DFT results

## Sr2TiNbO6 (space group P4/mmm)
GGA-PBEsol results
unit-cell edge length a: 5.593 Å
length of lattice vector c: 3.971 Å

## Ti₂CSn MAX phase, Nb_Ti center, (0001) biaxial strain ε_∥ = +1.6% (ordered-cell indexing), 1 of 16 sublattice sites
GGA-PBEsol results
unit-cell edge length a: 3.190 Å
length of lattice vector c: 13.54 Å
⟨d⟩ from the doped site to its 3 NNs: 2.174 Å
volumetric strain based on volume per atom: 0.168 %

## Sn₂SiGe₃ (space group P3m1)
GGA-PBEsol results
unit-cell edge length a: 4.190 Å
length of lattice vector c: 10.28 Å

## GeBi₂Sb₂Te₇ (space group P3m1), Pb_Sb center (site 2 of 2), 16.7% Pb-doped
rev-vdW-DF2 results
unit-cell edge length a: 4.339 Å
⟨d⟩ from the doped site to its 6 NNs: 3.216 Å
volumetric strain based on volume per atom: -0.297 %

## HfZrO₄ (space group P-4m2), Bi_Zr center, 1 in every 4 substituted
GGA-PBE results
unit-cell edge length a: 3.639 Å
length of lattice vector c: 5.340 Å
⟨d⟩ from the doped site to its 4 NNs: 2.220 Å
volumetric strain based on volume per atom: 3.173 %

## KNaH₂Se₂ (space group Pm)
r²SCAN results
unit-cell edge length a: 4.300 Å
length of lattice vector b: 4.971 Å
length of lattice vector c: 6.551 Å
crystallographic density D_x: 2.683 g/cm3
mean nearest-neighbour distance: 1.944 Å
mean Se NN distance: 1.470 Å

## Se (space group P3₁21)
PBE+D3(BJ) results
unit-cell edge length a: 4.069 Å
length of lattice vector c: 5.131 Å
observed: a = 4.36, c = 4.95 Å (298 K, crystalline)

## ZnSiCS (space group R3m)
GGA-PBE results
unit-cell edge length a: 3.500 Å
length of lattice vector c: 18.79 Å

## HfZrC₂ (space group P4/mmm), Sc_Zr center, 1 in every 8 substituted
GGA-PBEsol results
unit-cell edge length a: 3.277 Å
length of lattice vector c: 4.635 Å
⟨d⟩ from the doped site to its 6 NNs: 2.324 Å
volumetric strain based on volume per atom: -0.248 %

## HfZrTiS6 (space group R3)
r²SCAN+D3(BJ) results
unit-cell edge length a: 6.184 Å
length of lattice vector c: 17.37 Å
crystallographic density D_x: 4.415 g/cm3
mean nearest-neighbour distance: 2.466 Å
average interlayer spacing: 5.791 Å

## In2PAs (space group P3m1), Sn substituting for In (site 3 of 6), 1 in 18
LDA results
unit-cell edge length a: 4.210 Å
length of lattice vector c: 20.51 Å
⟨d⟩ from the doped site to its 4 NNs: 2.627 Å
volumetric strain based on volume per atom: 0.753 %

## ThRu₂Ge₂ (space group I4/mmm)
r²SCAN results
unit-cell edge length a: 4.287 Å
length of lattice vector c: 9.920 Å

## TaWMo₂S₈ (space group Pmm2)
r²SCAN+rVV10 results
unit-cell edge length a: 3.217 Å
length of lattice vector b: 12.30 Å
length of lattice vector c: 5.574 Å

## zinc-blende SnC
GGA-PBE results
unit-cell edge length a: 5.078 Å
crystallographic density D_x: 6.629 g/cm3
mean nearest-neighbour distance: 2.199 Å
avg. distance from Sn to its 4 NNs: 2.199 Å

## Hf₂Zr₂C₃N (space group C2/m), Nb_Zr center, ε_biaxial = +0.8%, strain plane (10-10) in the ordered-cell basis, Nb doping level 12.5%
GGA-PBE results
unit-cell edge length a: 5.656 Å
length of lattice vector b: 3.320 Å
length of lattice vector c: 10.97 Å
⟨d⟩ from the doped site to its 6 NNs: 2.296 Å
volumetric strain based on volume per atom: -0.435 %

## CoNiSi₄ (space group P4/mmm), Pt_Ni center, 1 in every 4 substituted
GGA-PBE results
unit-cell edge length a: 3.833 Å
length of lattice vector c: 5.473 Å
⟨d⟩ from the doped site to its 8 NNs: 2.463 Å
volumetric strain based on volume per atom: 3.191 %

## CaMg₃H₈ (space group Immm)
r²SCAN results
unit-cell edge length a: 6.343 Å
length of lattice vector b: 6.376 Å
length of lattice vector c: 6.710 Å

## HfWN (space group P31m), O substituting for N (site 2 of 2), 1 in 9
LDA results
unit-cell edge length a: 5.226 Å
length of lattice vector c: 4.962 Å
⟨d⟩ from the doped site to its 6 NNs: 2.150 Å
volumetric strain based on volume per atom: 0.126 %

## PtSn₄ (space group Ccce)
r²SCAN results
unit-cell edge length a: 6.463 Å
length of lattice vector b: 11.47 Å
length of lattice vector c: 6.462 Å
crystallographic density D_x: 9.290 g/cm3
mean nearest-neighbour distance: 2.803 Å
smallest interatomic separation: 2.803 Å
observed: a = 6.404, b = 11.309, c = 6.365 Å (single crystal, 100 K, single-crystal X-ray diffraction, on the paper's own axes)

## BiInSe₂Te (space group R3m)
PBE+D3(BJ) results
unit-cell edge length a: 4.163 Å
length of lattice vector c: 28.34 Å
crystallographic density D_x: 7.135 g/cm3
mean nearest-neighbour distance: 2.878 Å
average interlayer spacing: 9.447 Å

## WMo₃Te₈ (space group Pm), Sb_Te center (site 1 of 8), 6.25% Sb-doped
PBE+D3(BJ) results
unit-cell edge length a: 6.344 Å
length of lattice vector b: 3.465 Å
length of lattice vector c: 13.14 Å
⟨d⟩ from the doped site to its 3 NNs: 2.792 Å
volumetric strain based on volume per atom: -0.600 %

## GaAlSb₂ (space group Cm), Cd_Al center, 1-in-8 doping, with -1.5% equibiaxial strain parallel to (11-20)
GGA-PBE results
unit-cell edge length a: 7.487 Å
length of lattice vector b: 4.448 Å
length of lattice vector c: 7.114 Å
⟨d⟩ from the doped site to its 4 NNs: 2.774 Å
volumetric strain based on volume per atom: 0.334 %

## Mg₂Zn₂SiGeS₈ (space group C2/m), Ga_Ge center, 1 in every 4 substituted
r²SCAN results
unit-cell edge length a: 12.59 Å
length of lattice vector b: 7.188 Å
length of lattice vector c: 7.223 Å
⟨d⟩ from the doped site to its 6 NNs: 2.486 Å
volumetric strain based on volume per atom: -0.103 %

## ilmenite-type ZnGeO3 (space group R-3), B substituting for Ge, 25% B
GGA-PBE results
unit-cell edge length a: 4.963 Å
length of lattice vector c: 14.27 Å
⟨d⟩ from the doped site to its 6 NNs: 2.104 Å
volumetric strain based on volume per atom: -1.948 %